Simulation summary

We ran DFT-PBE on SnSb2S2Te2 [I-4m2] and found that its cell parameter a is 6.023 angstrom, its c lattice constant is 11.11 angstrom, its crystal density is 5.617 g/cm3 and its average nearest-neighbor distance is 2.869 angstrom. When Ta [Im-3m] is calculated with RPBE, the mean atomic volume is 18.7 A^3/atom. Experimentally, it has a volume of 18.06 Å³/atom (diffraction). When ordered Hf0.25Ti0.75N [C2/m] is calculated with LDA (VWN), the electronic DOS in a window of about ±0.2 eV centered on the Fermi energy is 0.420 states/eV per atom. When Co3Ag3Al2 [Fmmm] is calculated with DFT-r2SCAN (remark: doubtful: it includes the strain energy of another functional's geometry), the ΔH_f is 0.13 eV/atom.